compound & symmetry & system & functional & remark & result & experiment \\
\hline
tetradymite-type Sb₂SeTe₂ & R-3m & Li(Sb) defect, 1 in 14 & rVV10 & doubtful & substitutional energy -0.56 eV & - \\
L10 TiRh & - & - & SG4 & - & V/N 14.5 Å3/atom & volume = 14.95 Å³/atom (diffraction) \\
orthorhombic In₂AsSb(110) surface & Pmc2₁ & 3.9 Å film & r²SCAN+SOC & doubtful: it includes the strain energy of another functional's geometry & surface formation energy 0.38 J/m2 & - \\
trigonal SrAlSi₂ & P-3m1 & - & DFT-r2SCAN & - & density of states within about 0.4 eV of the Fermi energy 0.170 states/eV per atom & - \\
monoclinic CoMnS₃(100) surface & P2₁/m & 17.0 Å film & PBEsol+DMFT & - & maximum long-time d-shell magnetic moment in the paramagnetic phase 3.011 μB; maximum short-time (τ = 0) d-shell moment 3.294 μB & - \\
ScNiSn & Pnma & (100) surface, 9.9 Å film & HSE12 & - & calculated band-gap energy 0.00 eV & - \\
orthorhombic BaCa₃Ge₂ & Pmc2₁ & - & optPBE-vdW & doubtful: the gap is so narrow that the bands may be inverted & electron band mass 0.16 m_e & - \\
tetragonal RuCo₂PtSi₂ & P4mm & - & DFT-PBEsol & - & density of states within about 0.4 eV of the Fermi energy 0.881 states/eV per atom; spin polarisation near the Fermi level -11.33 %; maximum local spin moment 0.596 μB & - \\
trigonal MgBeSe₂(11-20) surface & P3m1 & 11.6 Å film & SevenNet-l3i5 (machine-learned potential) & - & surface formation energy 0.24 J/m2 & - \\
SrPd2Bi2 & P-1 & neutral Sr-on-Bi antisite (4-fold site), 30-atom cell & DFT-r2SCAN & - & density of states within about 0.4 eV of the Fermi energy 0.442 states/eV per atom & - \\
tetragonal MgY₂S₃ & I4/mmm & - & DFT-PBEsol & - & enthalpy of formation -1.90 eV atom⁻¹ & - \\
MgZn2O3 & P-3m1 & (10-10) surface, 10.4 Å film & TASK & - & calculated direct band gap 0.816 eV & MgZn2O3 (alloy, P63mc): band gap = 3.99 eV (film, optical transmission) \\
monoclinic Cs₂Al₂P₂S(010) surface & C2/m & 4.0 Å film & DFT-PBEsol & - & surface formation energy 0.45 J/m2 & - \\
TaNbAsP & Cc & neutral Nb vacancy (site 1 of 2), 32-atom cell, from the pure elements & r²SCAN+rVV10 & - & defect formation energy 4.30 eV & - \\
orthorhombic Mo₂C & Pnnm & neutral V(C) defect, 24-atom cell & DFT-HSE06 & doubtful: the average over energy may be far from the value at the Fermi level itself, and can even change the other way & density of states within about 0.4 eV of the Fermi energy 0.454 states/eV per atom & - \\
Sn3Ge4Si3 & Imm2 & Ga substituting for Sn (site 2 of 3), 1 in 9 & DFT-PBEsol & - & density of states within about 0.4 eV of the Fermi energy 0.132 states/eV per atom & - \\
hexagonal Rh₆B₂Sn₃Bi₂ & P-62m & - & BEEF-vdW & - & density of states within about 0.4 eV of the Fermi energy 0.440 states/eV per atom & - \\
monoclinic Hf₃ZnGa₃ & C2/m & Cd(Ga) defect (next to 1 Ga, 5 Hf and 3 Zn), 1 in 18 & MS1 & - & density of states within about 0.4 eV of the Fermi energy 0.501 states/eV per atom & - \\
orthorhombic Sc₃Ir₂Co & Cmmm & - & PET-OMat-S (machine-learned potential) & without LO-TO splitting & ω_max(Γ) 341 cm^-1 & - \\
tetragonal Sc₂RhIn₈ & P4/mmm & neutral Inᵢ defect, 33-atom cell & HSEsol & - & density of states within about 0.4 eV of the Fermi energy 0.353 states/eV per atom & - \\
B19 VPt(001) surface & - & 19.0 Å film & DFT-HSE06 & - & calculated band-gap energy 0.00 eV & - \\
monoclinic Cu₃Au₅In & Cm & - & PET-MAD-S 1.6 (machine-learned potential) & - & Debye temperature derived from elastic moduli 165.2 K & - \\
trigonal TaMoN₂ & P-3m1 & - & DFT-r2SCAN & - & enthalpy of formation -0.79 eV atom⁻¹ & - \\
monoclinic HfTi₃Ge₂Si₆ & C2 & neutral V(Ge) defect (10-fold site), 36-atom cell & DFT-PBEsol & - & density of states within about 0.4 eV of the Fermi energy 0.441 states/eV per atom & - \\